{"compound": "beta-copper(I) iodide", "space_group": "P6₃mc, hexagonal", "method": "HSE06", "calculated band gap [eV]": 2.74, "measured": "CuI (F-43m): band gap 3.0 eV (approximate)"}
{"compound": "In₂SeS", "space_group": "Pm, monoclinic", "method": "r2SCAN+rVV10", "calculated band gap [eV]": 1.06}
{"compound": "Zn₂BiBr", "space_group": "P3m1, trigonal", "method": "LAK", "calculated band gap [eV]": 0.00}
{"compound": "MgZn3O4", "space_group": "P3m1", "method": "GGA-PBEsol", "calculated band gap [eV]": 1.11, "measured": "Mg0.25Zn0.75O (alloy, wurtzite, P63mc): band gap 3.8 eV (film, 300 K, optical absorption)"}
{"compound": "Al₄O₅", "space_group": "Cmcm, orthorhombic", "system": "under 10 GPa", "method": "GGA-PBEsol", "calculated band gap [eV]": 0.89}
{"compound": "SnGe", "space_group": "F-43m", "system": "at 2 GPa", "method": "LDA", "calculated band gap [eV]": 0.00}
{"compound": "Li₁₃Sn₅", "space_group": "P3̄m1, trigonal", "system": "under 6 GPa", "method": "r²SCAN", "calculated band gap [eV]": 0.00}
{"compound": "In₃PSb₂", "space_group": "I4̄m2, tetragonal", "system": "same cell size and shape as In₃AsSb₂", "method": "GGA-PBE", "calculated band gap [eV]": 0.00}
{"compound": "SnCO4", "space_group": "P321", "method": "HSE06@PBE", "calculated band gap [eV]": 2.66}
{"compound": "NbMo₂ReS₈", "space_group": "P6̄m2, hexagonal", "system": "biaxial ε∥ = +1.6%, (0001) plane", "method": "PBE+D3(BJ)", "calculated band gap [eV]": 0.00}
{"compound": "HgZnSeTe", "space_group": "P3m1", "system": "on the lattice of CdZnSeTe", "method": "GGA-PBE", "calculated band gap [eV]": 0.00}
{"compound": "LuCoMnSi₂", "space_group": "I4̄m2, tetragonal", "system": "same cell size and shape as PrCoMnSi₂", "method": "GGA-PBEsol", "calculated band gap [eV]": 0.00}